As measured, AgAuTe4 (P2/c) has a volume of 27.81 Å³/atom (diffraction).
Q: What does r2SCAN+rVV10 give for AgAuTe$_{4}$ [P2/c]?
A: The volume is 28.4 Å³/atom.

Q: What does r2SCAN+U+rVV10 give for ZnMnCl$_{4}$ [Cmcm]?
A: The volume is 22.6 Å³/atom.

Q: What does DFT (PBE) give for Cs$_{4}$PtTl$_{4}$ [P$\bar{4}$3m]?
A: The volume is 55.6 Å³/atom.

Task: estimate the DFT (r2SCAN) result for CaMn$_{2}$Sb$_{2}$ [P$\bar{3}$m1].
Answer: volume 26.4 Å³/atom

Task: estimate the DFT (r2SCAN) result for AcPt$_{2}$Al$_{3}$ [C2/m].
Answer: volume 19.7 Å³/atom

Q: What does DFT (r2SCAN) give for LuNbO$_{4}$ [P4/nbm]?
A: The volume is 11.7 Å³/atom.

In experiments on Na2Zn(PO4)(OH) (P21/c), the volume is 11.90 Å³/atom (298 K, diffraction).
Q: What does r2SCAN+rVV10 give for Na$_{2}$Zn(PO$_{4}$)(OH) [P2$_{1}$/c]?
A: The volume is 11.5 Å³/atom.

Task: estimate the DFT (r2SCAN) result for Ag$_{2}$LaLuS$_{4}$ [Pc].
Answer: volume 23.7 Å³/atom

Task: estimate the DFT (r2SCAN) result for Nd2Fe14Co3C3 [R-3m].
Answer: volume 12.8 Å³/atom

Q: What does r2SCAN+rVV10 give for CrSCl [P3m1]?
A: The volume is 19.7 Å³/atom.

In the lab, Sc(IO3)3 (R-3) shows a volume of 14.67 Å³/atom (diffraction).
Task: estimate the r2SCAN+rVV10 result for Sc(IO3)3 [R-3].
Answer: volume 14.6 Å³/atom

Q: What does DFT (r2SCAN) give for Cs$_{2}$Se [Fm$\bar{3}$m]?
A: The volume is 50.2 Å³/atom.

In the lab, CuInTe2 (I-42d) shows a volume of 29.33 Å³/atom (diffraction).
Q: What does HSEsol give for chalcopyrite CuInTe$_{2}$?
A: The volume is 29.4 Å³/atom.

Task: estimate the DFT (r2SCAN) result for CuCr$_{2}$Se$_{3}$Cl [Ima2].
Answer: volume 20.2 Å³/atom

Q: What does r2SCAN+rVV10 give for Li$_{4}$Mg$_{3}$V$_{2}$N$_{6}$ [C2/m]?
A: The volume is 9.8 Å³/atom.

Task: estimate the hybrid DFT (HSE06) result for NaN5 [Pmn21].
Answer: volume 14.6 Å³/atom

Task: estimate the DFT (r2SCAN) result for TaOs$_{2}$B$_{6}$ [Cmcm] (treated as non-magnetic).
Answer: volume 9.3 Å³/atom

Task: estimate the DFT (r2SCAN) result for CsMn$_{2}$N$_{2}$ [I4/mmm].
Answer: volume 17.1 Å³/atom

Task: estimate the DFT (r2SCAN) result for BaPdAs$_{2}$ [Cmcm].
Answer: volume 23.6 Å³/atom

Q: What does DFT (r2SCAN) give for CsNaSn$_{2}$ [I4$_{1}$/acd]?
A: The volume is 46.7 Å³/atom.

Q: What does DFT (r2SCAN) give for LuB$_{3}$O$_{6}$ [R3]?
A: The volume is 7.9 Å³/atom.

Q: What does DFT (PBE) give for GeAs$_{2}$O$_{4}$F$_{2}$ [P$\bar{1}$]?
A: The volume is 19.4 Å³/atom.

Q: What does DFT (r2SCAN) give for 1144-type CsCaFe$_{4}$As$_{4}$?
A: The volume is 21.3 Å³/atom.

Task: estimate the DFT (PBE) result for LiYGa [P$\bar{6}$2m].
Answer: volume 21.4 Å³/atom